According to DFT-PBEsol, W2TeMoO12 (Pmmm) has a D_calc of 5.944 g/cm3, a mean distance to the closest neighbouring atom of 1.895 Å, a cell length a of 3.798 Å, a lattice parameter b of 7.588 Å, a c-axis length of 7.593 Å and a W–neighbour distance averaged over the 6 closest atoms of 1.899 Å.
At the DFT-PBE level, a 2D sheet of Sn2SiGeSe8 shows an ionisation energy of 5.74 eV.
According to DFT-PBEsol, ordered HgS0.5Se0.5 (Cm, monoclinic) (remark: doubtful) has a formation enthalpy of -0.18 eV/atom.
At the DFT-PBEsol level, CuAl (R-3m, rhombohedral) shows a volume of 13.4 Å^3/atom. Measurements on CuAl (C2/m) find a volume of 14.03 Å³/atom (diffraction).
According to DFT-PBEsol, ordered PdTe0.25Se1.75 (P3m1, trigonal) has a computed Eg of 0.00 eV.
At the DFT (LDA) level, a substitutional Ge impurity at the B site in ScBS3 (I-4m2, tetragonal) (1 in 5) (remark: doubtful: it includes the strain energy of another functional's geometry) shows a ΔE_sub of -0.74 eV.
According to DFT-PBEsol, WO3 (P21/c, monoclinic) has a formation enthalpy of -2.22 eV/atom. Experimentally, WO3 (monoclinic, P21/c) has a formation enthalpy of -842.7 kJ/mol (298 K).
According to TPSS, a substitutional Sn impurity at the Al site (site 1 of 2) in Al2Hg3S6 (R3, rhombohedral) (1 in 6) (remark: doubtful: it includes the strain energy of another functional's geometry) has a ΔE_sub of 2.25 eV.
At the DFT-PBEsol level, substitutional Si in a sheet of P (1 in 32) shows a total spin magnetic moment of the cell of 1 μB and a largest local spin magnetic moment μ_spin of 0.195 μB.
At the WC level, a neutral Y vacancy (site 1 of 2) in cubic Y2O3 (40-atom cell) shows a computed largest gap near EF of 4.056 eV and a computed energy of the lowest unoccupied state relative to the highest occupied state of 0.000 eV. As measured, undoped Y2O3 (Ia-3) has a band gap of 5.6 eV (approximate).
At the DFT (r2SCAN) level, ZrSe2 (P21/c, monoclinic) shows a volume of 23.8 Å^3/atom.
At the SevenNet-l3i5+D3(BJ) (machine-learned potential) level, Sn3S2Se4 (P3m1, trigonal) shows a formation enthalpy of -0.42 eV/atom.